Crystal & Symmetry & Case & observed & Theory & Remark & Result \\
\hline
Y$_{4}$PdNi$_{2}$Zn & R-3m, rhombohedral & - & - & MACE-MPA-0 (machine-learned potential) & - & polycrystalline shear modulus in the Voigt-Reuss-Hill approximation 28.64 GPa; E$_{Hill}$ 76.26 GPa; elastic modulus C$_{11}$ 112.9 GPa; elastic modulus C$_{12}$ 57.65 GPa; elastic modulus C$_{13}$ 56.06 GPa; elastic modulus C$_{33}$ 112.8 GPa \\
Na2TiN2 & P-3m1 & on the lattice of Cu2TiN2 & - & HISS & doubtful: the result may have an error that comes from the set-up or the analysis & polycrystalline shear modulus in the Voigt-Reuss-Hill approximation 78.62 GPa; E$_{Hill}$ 198.6 GPa; elastic modulus C$_{11}$ 416.8 GPa; elastic modulus C$_{12}$ 170.4 GPa; elastic modulus C$_{13}$ 89.54 GPa; elastic modulus C$_{33}$ 98.32 GPa \\
LiCuBi$_{2}$Se$_{4}$ & P2/m, monoclinic & - & - & PET-OMat-S (machine-learned potential) & - & polycrystalline shear modulus in the Voigt-Reuss-Hill approximation 15.84 GPa; E$_{Hill}$ 42.94 GPa; ν (Hill average) 0.355; longitudinal wave speed c$_{L}$ in a polycrystal 3.146 km/s; speed of sound (shear waves, polycrystal) 1.491 km/s; elastic-constant Debye temperature T$_{D}$ 174.6 K \\
Mn4Se3S & P-43m & - & - & r²SCAN & not the ground state & polycrystalline shear modulus in the Voigt-Reuss-Hill approximation 15.00 GPa; E$_{Hill}$ 41.44 GPa; elastic modulus C$_{11}$ 69.95 GPa; elastic modulus C$_{12}$ 52.46 GPa; elastic modulus C$_{44}$ 21.53 GPa; largest atomic spin magnetic moment 4.392 μB \\
Fe$_{7}$Co & I4/mmm, tetragonal & - & - & EAM (force field) & - & polycrystalline shear modulus in the Voigt-Reuss-Hill approximation 78.12 GPa; E$_{Hill}$ 204.0 GPa; elastic modulus C$_{11}$ 309.6 GPa; elastic modulus C$_{12}$ 68.62 GPa; elastic modulus C$_{13}$ 147.6 GPa; elastic modulus C$_{33}$ 227.6 GPa \\
Zr$_{2}$VCo$_{2}$Cu & P2$_{1}$/m, monoclinic & - & - & PET-OMat-S (machine-learned potential) & - & polycrystalline shear modulus in the Voigt-Reuss-Hill approximation 62.39 GPa; E$_{Hill}$ 163.8 GPa; highest Γ-point phonon frequency of the simulation cell 302.7 1/cm; total-energy difference E − E(ordered C2/m) -5.057 meV atom⁻¹; ν (Hill average) 0.312; longitudinal wave speed c$_{L}$ in a polycrystal 5.415 km/s \\
CuInTe$_{2}$ & Pm, monoclinic & - & CuInTe2 (chalcopyrite, I-42d): Young's modulus = 64 GPa (ultrasound); CuInTe2 (I-42d): Poisson's ratio = 0.313 & rev-vdW-DF2 & doubtful: the cell is unstable against strain in DFT & polycrystalline shear modulus in the Voigt-Reuss-Hill approximation 10.15 GPa; E$_{Hill}$ 26.58 GPa; ν (Hill average) 0.310 \\
Fe$_{3}$Pd & P2/m, monoclinic & - & - & PET-OMat-S (machine-learned potential) & - & polycrystalline shear modulus in the Voigt-Reuss-Hill approximation 49.01 GPa; E$_{Hill}$ 132.9 GPa; ν (Hill average) 0.356; longitudinal wave speed c$_{L}$ in a polycrystal 4.980 km/s; speed of sound (shear waves, polycrystal) 2.356 km/s; elastic-constant Debye temperature T$_{D}$ 336.7 K \\
In$_{5}$P$_{2}$N$_{2}$Sb & C2, monoclinic & - & - & MACE-MPA-0 (machine-learned potential) & - & polycrystalline shear modulus in the Voigt-Reuss-Hill approximation 25.94 GPa; E$_{Hill}$ 69.53 GPa; ν (Hill average) 0.340; empirical Vickers hardness estimate 3.917 GPa; longitudinal wave speed c$_{L}$ in a polycrystal 4.337 km/s; speed of sound (shear waves, polycrystal) 2.135 km/s \\
La2CrAlO6 & P4/mmm & - & - & HSE & not the ground state & polycrystalline shear modulus in the Voigt-Reuss-Hill approximation 134.3 GPa; E$_{Hill}$ 331.8 GPa; elastic modulus C$_{11}$ 390.0 GPa; elastic modulus C$_{12}$ 124.1 GPa; elastic modulus C$_{13}$ 114.1 GPa; elastic modulus C$_{33}$ 399.1 GPa \\
LaYScAlO$_{6}$ & R3, rhombohedral & - & - & GGA-PBEsol & - & polycrystalline shear modulus in the Voigt-Reuss-Hill approximation 88.71 GPa; E$_{Hill}$ 226.3 GPa; elastic modulus C$_{11}$ 328.7 GPa; elastic modulus C$_{12}$ 133.1 GPa; elastic modulus C$_{13}$ 89.78 GPa \\
Ge1 P4 Ti1 Zn2 & I-4 & - & - & SevenNet-0 (machine-learned potential) & - & polycrystalline shear modulus in the Voigt-Reuss-Hill approximation 13.15 GPa; E$_{Hill}$ 36.86 GPa; elastic modulus C$_{11}$ 73.72 GPa; elastic modulus C$_{12}$ 56.61 GPa; elastic modulus C$_{13}$ 55.87 GPa; elastic modulus C$_{33}$ 80.17 GPa \\